Calculated properties

| Formula | Space group | System | Theory | Remark | Result | experimental value |
|---|---|---|---|---|---|---|
| CuNiSe2 | P3m1 | biaxially strained by +2% in the (0001) plane | DFT-r2SCAN | - | strain normal to the (0001) plane -1.259 % | - |
| NbWMo5 | Fmm2 | uniaxially strained by +0.8% along [001] | DFT-PBE | - | density of states within about 0.2 eV of the Fermi level 0.525 states/eV per atom | - |
| LaIn3 | Pm-3m | - | WC | - | calculated band gap 0.0 eV | band gap 0 eV (a metal, no gap) |
| ScAuGe | P63mc | - | DFT-r2SCAN | - | volume 19 Å³/atom | volume 18.34 Å³/atom (diffraction) |
| ScTiN2 | R-3m | - | DFT-PBEsol | - | volume 10 Å³/atom | - |
| M-YTaO4 | - | - | DFT-PBE | - | volume 12 Å³/atom | YTaO4 (P2/c): volume 12.25 Å³/atom (diffraction) |
| LaNi3Pb2 | P6/mmm | under 3 GPa | SevenNet-l3i5 (machine-learned potential) | - | volume 19 Å³/atom | - |
| ordered Zr0.5Ti0.5N | P-6m2 | biaxially strained by +0.75% in the (0001) plane | DFT (LDA) | doubtful | mean Fermi velocity 4.352 10⁵ m/s | - |
| SnCd3Se2Te2 | Pm | fixed SnGe3Se2Te2 cell | rVV10 | without LO-TO splitting | top optical phonon 142 cm-1 | - |
| Sc2HfO5 | Cmc21 | -1.2% uniaxial strain along [100] | DFT-PBEsol | - | calculated smallest direct gap 4.730 eV | - |
| VWC | Pmn21 | -1.6% uniaxial strain along [100] | DFT-PBE | - | longest distance from V to its first shell of neighbours 2.062 Å; mean transverse strain 0.445 % | - |
| ScAlN2 | Cm | -3% uniaxial strain along [001] | DFT-PBE | - | mean electron mass 0.90 m_e | - |
| ordered Ga0.4Al0.6As | R3m | - | DFT (LDA) | - | transverse speed of sound in a polycrystal 3.103 km/s; elastic Debye temperature 364.7 K | - |
| Ba2Ti2Fe2As4O | I4/mmm | - | DFT-PBEsol | doubtful | density of states within about 0.4 eV of the Fermi level 0.693 states/eV per atom | - |
| CdZn2O3 | Cmc21 | +2% biaxial strain in the (001) plane | DFT-PBE | - | energy relative to the unstrained cell 5.299 meV/atom; mean in-plane stress, positive in tension 3.168 GPa | - |
| InGaN2 | P3m1 | +1% biaxial strain in the (10-10) plane | DFT-PBE | - | energy relative to the unstrained cell 2.212 meV/atom; mean in-plane stress, positive in tension 2.668 GPa | - |
| pyrite-type RuS2 | Pa-3 | - | MACE-MPA-0 (machine-learned potential) | - | volume 15 Å³/atom | volume 14.72 Å³/atom (diffraction) |
| InGaSeTe | P-6m2 | - | PBE+D3(BJ) | - | lattice constant a 4.054 Å; lattice constant c 16.55 Å; density 5.516 g/cm³; mean distance to the nearest neighbour 2.611 Å | - |
| LuPtSn2 | P4/mmm | - | rSCAN | - | density of states within about 0.2 eV of the Fermi level 0.421 states/eV per atom; mean Fermi velocity 7.480 10⁵ m/s | - |
| Mn2Al2PbGe | P4mm | - | MACE-MPA-0 (machine-learned potential) | - | energy of formation 0.0 eV/atom | - |
| CuAu-ordered GaSb0.5As0.5 | P-4m2 | biaxially strained by +0.8% in the (100) plane | PET-OMat-S (machine-learned potential) | without LO-TO splitting | top optical phonon 228 cm-1 | - |
| Fe3Sn | Fm-3m | - | DFT-PBE | - | net moment 1.6 μB/atom | Fe3Sn (P63/mmc): net moment 1.7 μB/atom (at 2 K, by SQUID magnetometry, on a single crystal) |
| ordered AlP0.5As0.5 | Pmn21 | - | DFT-r2SCAN | - | density 3.068 g/cm³; mean distance to the nearest neighbour 2.390 Å; lattice constant a 3.941 Å; lattice constant b 7.887 Å; lattice constant c 5.567 Å; mean distance from the Al site to its 4 nearest neighbours 2.414 Å | - |
| Co2PtCu4 | R3m | biaxially strained by -3.6% in the (0001) plane | DFT-PBE | - | net moment 0.5 μB/atom | - |
| MnO2 | Pnnm | +2% uniaxial strain along [001] | MACE-MPA-0 (machine-learned potential) | doubtful | energy relative to the unstrained cell 3.292 meV/atom; uniaxial stress, positive in tension 5.408 GPa | - |
| HfMo3S8 | P-6m2 | fixed TiMo3S8 cell | DFT (LDA) | - | density of states within about 0.4 eV of the Fermi level 0.117 states/eV per atom | - |
| ZnSiN2 | P3m1 | - | DFT-PBEsol | - | energy of formation -0.8 eV/atom | - |
| 1T-FeCl2 | - | - | rev-vdW-DF2 | - | volume 20 Å³/atom | FeCl2 (R-3m): volume 21.91 Å³/atom (diffraction) |
| ordered Ga0.75Al0.25N | P3m1 | uniaxially strained by -2.25% along [0001] | rev-vdW-DF2 | - | calculated smallest direct gap 2.214 eV | Ga0.75Al0.25N (alloy, P63mc): band gap 3.95 eV (film, 106 nm, 300 K, spectroscopic ellipsometry) |
| RbCl | Fm-3m | on the lattice of KCl | PET-OMat-S (machine-learned potential) | - | shear modulus (Hill average) 9.50 GPa; Young's modulus (Hill average) 25.67 GPa; elastic constant C11 66.37 GPa; elastic constant C12 9.70 GPa; elastic constant C44 3.59 GPa; Poisson's ratio (Hill average) 0.350 | unstrained RbCl (NaCl structure, Fm-3m): Young's modulus 19.73 GPa (polycrystal, 298 K, Voigt-Reuss-Hill average of single-crystal constants, from single-crystal elastic constants), Poisson's ratio 0.298 (polycrystal, 298 K, Voigt-Reuss-Hill average of single-crystal constants, from single-crystal elastic constants); unstrained RbCl (rock salt, Fm-3m): shear modulus 7.63 GPa (295 K, Hill average from single-crystal stiffnesses, ultrasonic pulse) |
| ordered BiI0.5Br0.5 | Cm | [100], [010] shear strain component = +1.5% | PBE+D3 | - | mean electron mass 0.27 m_e | - |
| PbMg5S3Se3 | Cm | - | HSE06@PBE | - | calculated band gap 2.9 eV | - |